Calculated properties

Calculations on Cs₅H₂₃ [P3, trigonal] (start: HSE06) with G0W0@HSE06 yield a lowest direct HSE06+G0W0 bandgap of 5.45 eV and a smallest vertical gap relative to the band gap E_g, both from HSE06-based G₀W₀ of 0.00 eV.
With GGA-PBE, we obtain for Sr₂InPaO₆ [I4/m, tetragonal] a D_calc of 6.65 g/cm3 and a cohesive energy (E_coh) of 5.95 eV per atom.
Calculations on MgMn₂B₂ [Cmmm, orthorhombic] with GGA-PBEsol yield a mean atomic volume of 10 Å^3/atom.
With HSE06 hybrid DFT, we obtain for half-Heusler TiNiSn [F-43m] a ΔE_f of -0.6 eV per atom.
With r2SCAN meta-GGA, we obtain for La2NbReN6 [R3] a ΔE_f of -1.2 eV per atom.
With r2SCAN+rVV10, we obtain for layered LiCrO₂ [R3̄m, rhombohedral] a mean atomic volume of 9 Å^3/atom. In the lab, LiCrO2 (R-3m) shows a volume of 8.76 Å³/atom (diffraction).
Calculations on Sr5Mn5O13 [P4/m] (double counting: following, kelvin: 600) with PBEsol+DMFT at 600 K, paramagnetic yield an E_g (DMFT, paramagnetic) of 1.1 eV, a largest long-lived local moment of the paramagnet along a single axis from dynamical mean-field theory of 3.8 μB and a maximum instantaneous local moment along a single axis (DMFT) of 3.95 μB.
With r2SCAN meta-GGA, we obtain for NpNiGa [P6̄2m, hexagonal] a maximum local magnetic moment of 3.49 μB, a magnetisation μ_0M of 0.00 T, an absolute value of the spin polarization at E_F of 0.0 % and an energy gain of the FM state over the most stable alternative spin configuration of -43 meV per magnetic atom.
Calculations on CoMnTc₂O₆ [R3, rhombohedral] with r2SCAN+U yield a maximum local magnetic moment of 4.04 μB, a magnetisation μ_0M of 0.21 T and an energy gain of the FM state over the most stable alternative spin configuration of -166 meV per magnetic atom.
Calculations on Ca₂Cr₂Si₂C [I4/mmm, tetragonal] with r2SCAN meta-GGA yield a maximum local magnetic moment of 1.92 μB, a magnetisation μ_0M of 0.39 T, an absolute value of the spin polarization at E_F of 57 % and an energy gain of the FM state over the most stable alternative spin configuration of 6 meV per magnetic atom.
With GGA-PBE, we obtain for KLi₂Sb [Pmmn, orthorhombic] a mean atomic volume of 28 Å^3/atom.
With GGA-PBE, we obtain for B2 LuAu a net magnetization of 0.0 μB per atom.
Calculations on BeB₂O₄ [P2₁/m, monoclinic] with GGA-PBE yield a calculated smallest valence-to-conduction band separation at the same k-point of 7.33 eV.
Calculations on BaCaSn [I4/mmm] with r2SCAN meta-GGA yield a net magnetization of 0.0 μB per atom.
With the free ion's multiplets, we obtain for UPtAs [P6₃/mmc, hexagonal] an effective magnetic moment of the free f ion at room temperature of 3.7 μB.
With GGA-PBEsol, we obtain for Cs3TiS4 [Pmm2] a calculated band-gap energy of 0.9 eV.
With PBE+U, we obtain for PbMnF4 [Fdd2] a maximum local magnetic moment of 4.19 μB, a magnetisation μ_0M of 0.00 T and an energy gain of the FM state over the most stable alternative spin configuration of -5 meV per magnetic atom.
With r2SCAN meta-GGA, we obtain for MgFeVO5 [C2/c] a net magnetization of 0.0 μB per atom.
With r2SCAN meta-GGA, we obtain for scheelite-type AgTcO₄ a D_calc of 5.52 g/cm3, an energy relative to competing phases of -154 meV/atom and a cohesive energy (E_coh) of 4.64 eV per atom.
With r2SCAN meta-GGA, we obtain for BaSb₂O₄ [P1̄, triclinic] a ΔE_f of -1.9 eV per atom.
With HSE06 hybrid DFT, we obtain for LaTiTaO₆ [P312, trigonal] a calculated smallest valence-to-conduction band separation at the same k-point of 5.37 eV, a D_calc of 6.35 g/cm3 and an energy relative to competing phases of 5 meV/atom.
With HSE06 hybrid DFT, we obtain for monoclinic Li2ZrO3 [C2/c] a calculated smallest valence-to-conduction band separation at the same k-point of 5.60 eV, a D_calc of 4.19 g/cm3 and an energy relative to competing phases of 9 meV/atom. When Li2ZrO3 (C2/c) is measured, the smallest direct gap is 5.5 eV (powder, UV-vis diffuse reflectance) and the density is 4.15 g/cm³.
Calculations on Na₂Cu₂IrO₆ [C2/m, monoclinic] with r2SCAN meta-GGA yield a maximum local magnetic moment of 0.98 μB, a magnetisation μ_0M of 0.00 T and an energy gain of the FM state over the most stable alternative spin configuration of -46 meV per magnetic atom.
With r2SCAN meta-GGA, we obtain for BaCdZn [Imm2, orthorhombic] a D_calc of 6.05 g/cm3, a cohesive energy (E_coh) of 1.80 eV per atom and a density of states at the Fermi level of 0.54 per eV per atom.
With r2SCAN+rVV10, we obtain for Rb₃Au₃PbTe [R3m, rhombohedral] a net magnetization of 0.0 μB per atom.
With GGA-PBE, we obtain for 2H-LiNbS₂ a mean atomic volume of 16 Å^3/atom. In the lab, LiNbS2 (P63/mmc) shows a volume of 15.49 Å³/atom (diffraction).
Calculations on CoPS [Pca2₁, orthorhombic] with GGA-PBE yield a D_calc of 5.10 g/cm3, an energy relative to competing phases of -97 meV/atom and a cohesive energy (E_coh) of 4.44 eV per atom. Experiment gives CoPS (pyrite-type derivative) a density of 5.08 g/cm³ (298 K, tetragonal, X-ray density).
With r2SCAN meta-GGA, we obtain for NdPaRu₃Si₃ [P4/nmm, tetragonal] (nonmagnetic calculation) a shear elastic modulus of 68 GPa and a modulus of elasticity in tension of 174 GPa.
Calculations on Ni₂(PO₄)F [I4₁/amd, tetragonal] with r2SCAN+U yield a maximum local magnetic moment of 1.73 μB, a magnetisation μ_0M of 0.00 T and an energy gain of the FM state over the most stable alternative spin configuration of -10 meV per magnetic atom.
Calculations on (SOF₂)(CSF₄) [P1, triclinic] with r2SCAN+D4 yield a mean atomic volume of 16 Å^3/atom.
Calculations on Eu3Be2Si4 [P-62m] with r2SCAN meta-GGA yield a D_calc of 5.41 g/cm3, an energy relative to competing phases of -56 meV/atom, a cohesive energy (E_coh) of 4.21 eV per atom and a density of states at the Fermi level of 0.61 per eV per atom.
With GGA-PBE, we obtain for NbSe₂Br₂ [P1̄, triclinic] a mean atomic volume of 31 Å^3/atom. In experiments on NbSe2Br2 (P-1), the volume is 26.08 Å³/atom (diffraction).